{"formula": "ordered Hf₀.₂₅Ti₀.₂₅Zr₀.₅O₂", "sg": "I4̄2m", "case": "(001) in-plane biaxial strain of +1.5%", "xc": "B3LYP", "calculated band gap E_g [eV]": 5.29}
{"formula": "GeBi₂Te₄", "case": "two-dimensional (2D) nanosheet", "xc": "HSE06", "calculated band gap E_g [eV]": 1.37}
{"formula": "Ga3AlN4", "sg": "Pm", "case": "Pm order with 33% unlike pairs", "xc": "PW91", "calculated band gap E_g [eV]": 2.41, "measured": "Ga3AlN4 (alloy, P63mc): band gap = 3.95 eV (film, 106 nm, 300 K, spectroscopic ellipsometry)"}
{"formula": "BeCl₂", "sg": "Fm3̄m", "xc": "r²SCAN+D3(BJ)", "mean atomic volume [A^3/atom]": 17.6, "measured": "BeCl2 (Ibam): volume = 22.58 Å³/atom (diffraction)"}
{"formula": "SrAgSH", "sg": "P4/nmm", "xc": "PBEsol", "calculated minimum vertical band gap [eV]": 1.328}
{"formula": "ordered ZnS₀.₂₅Se₀.₂₅Te₀.₅", "sg": "P3m1", "xc": "PBEsol", "conduction-band effective mass [mₑ]": 0.11}
{"formula": "CdHg₂Zn₃Se₆", "sg": "Cm", "xc": "PBEsol", "formation energy [eV/atom]": -0.47}
{"formula": "HfMoSe₂Te₂", "sg": "P6̄m2", "xc": "MACE-MPA-0 (machine-learned potential)", "remark": "doubtful: it includes the strain energy of another functional's geometry", "formation energy [eV/atom]": -0.76}
{"formula": "ordered Ge₂.₅Sn₀.₅N₄", "sg": "Pm", "xc": "PBE", "conduction-band effective mass [mₑ]": 0.20}
{"formula": "ordered Ga₀.₇₅Al₀.₂₅P", "sg": "P3m1", "case": "constrained to the Ga₃AlAs₄ lattice", "xc": "PBEsol", "remark": "without LO-TO splitting", "maximum zone-center phonon frequency (no LO-TO splitting) [cm⁻¹]": 385}
{"formula": "MoSiC₂", "sg": "P6₃mc", "case": "P = 5 GPa", "xc": "r2SCAN", "density of electronic states g(E) within roughly 0.2 eV on either side of the Fermi level [states/eV per atom]": 0.399}
{"formula": "ordered CdS₀.₈Se₀.₂", "sg": "I4/mmm", "xc": "PET-OMat-S (machine-learned potential)", "elastic tensor component C44 [GPa]": 31.72, "Poisson's ratio from the Hill-averaged bulk and shear moduli": 0.293, "isotropic aggregate V_P [km s⁻¹]": 4.345, "speed of sound (shear waves, polycrystal) [km s⁻¹]": 2.350, "θ_D from the mean sound velocity [K]": 281.0}
{"formula": "ordered W₀.₂Mo₀.₈", "sg": "I4/mmm", "xc": "PBE", "mean atomic volume [A^3/atom]": 16.2}
{"formula": "Ba₃SnO₄", "case": "two-dimensional (2D) nanosheet, ε_xx = +2%, other strain components zero, x ∥ shortest lattice vector", "xc": "PBEsol", "calculated minimum vertical band gap [eV]": 1.019}
{"formula": "beta-Si3N4", "sg": "P63/m", "xc": "CHGNet 0.3.0 (machine-learned potential)", "mean atomic volume [A^3/atom]": 10.6, "measured": "volume = 10.39 Å³/atom (150 K, diffraction)"}
{"formula": "BiTeCl", "sg": "P6₃mc", "xc": "PBE0", "calculated minimum vertical band gap [eV]": 2.399, "measured": "band gap = 0.7 eV (polar hexagonal layered, optical spectroscopy)"}
{"formula": "GaBNP", "sg": "P3m1", "case": "constrained to the InBNP lattice", "xc": "PBEsol", "bulk elastic modulus [GPa]": 73}
{"formula": "NaGaSeTe", "sg": "P6̄m2", "xc": "LDA", "formation energy [eV/atom]": -0.19}
{"formula": "ordered Ga₂Se₀.₅Te₂.₅", "sg": "Cm", "case": "P = 4 GPa", "xc": "rev-vdW-DF2", "mean atomic volume [A^3/atom]": 24.7}
{"formula": "MgNb₂Se₆", "sg": "P4₂/mnm", "xc": "PBE", "mean atomic volume [A^3/atom]": 24.8}
{"formula": "Zn2SeS", "sg": "P-4m2", "case": "+1% biaxial strain in the (001) plane", "xc": "PBE+D3(BJ)", "lowest zone-centre optic mode frequency (negative when imaginary) [cm⁻¹]": 76.20}
{"formula": "LiLa₄CuO₈", "sg": "Cmmm", "xc": "r2SCAN", "remark": "doubtful: it includes the strain energy of another functional's geometry", "formation energy [eV/atom]": -2.99}
{"formula": "Al₆P₅As", "sg": "P3m1", "case": "(0001) in-plane biaxial strain of +2%", "xc": "CHGNet 0.3.0 (machine-learned potential)", "mean atomic volume [A^3/atom]": 21.6}
{"formula": "NbSF₂", "sg": "P4/mmm", "xc": "PBE", "remark": "doubtful: it includes the strain energy of another functional's geometry", "formation energy [eV/atom]": -2.07}
{"formula": "MoSeTe", "sg": "P3̄m1", "case": "(0001) in-plane biaxial strain of -1.2%", "xc": "PBE+D3(BJ)", "mean atomic volume [A^3/atom]": 21.5}
{"formula": "ordered Sn₀.₁₂₅Si₀.₃₇₅Ge₀.₅", "sg": "Amm2", "xc": "r2SCAN", "distance from germanium to the furthest atom in its first coordination sphere [angstrom]": 2.580}
{"formula": "LiBaF3", "sg": "Pm-3m", "xc": "PBE", "mean atomic volume [A^3/atom]": 13.1}
{"formula": "Mo₂CrN₃", "sg": "Cmc2₁", "case": "(001) in-plane biaxial strain of -1.2%", "xc": "LDA", "density of electronic states g(E) within roughly 0.4 eV on either side of the Fermi level [states/eV per atom]": 0.610}
{"formula": "W4Mo3", "sg": "C2/m", "case": "+0.75% uniaxial strain along [001]", "xc": "EAM (force field)", "ΔE vs. the undeformed cell [meV per atom]": 1.022, "uniaxial stress (tension positive) [GPa]": 2.739}
{"formula": "ordered Ba₀.₅Sr₀.₅ZrO₃", "sg": "P4/mmm", "xc": "MACE-MPA-0+D3(BJ) (machine-learned potential)", "mean atomic volume [A^3/atom]": 14.9}
{"formula": "Ba₂CeCu₃O₇", "sg": "Pmmm", "xc": "PBEsol", "density [g/cm³]": 6.888, "average nearest-neighbor distance [angstrom]": 2.093, "cell parameter a [angstrom]": 3.835, "unit cell dimension b [angstrom]": 3.923, "c lattice constant [angstrom]": 11.50, "mean bond length between the Ce site and its 8 nearest neighbours [angstrom]": 2.386}
{"formula": "Mn₂IrCo", "sg": "C2/m", "case": "P = 7.5 GPa", "xc": "MACE-MPA-0 (machine-learned potential)", "remark": "not the ground state", "mean atomic volume [A^3/atom]": 11.5}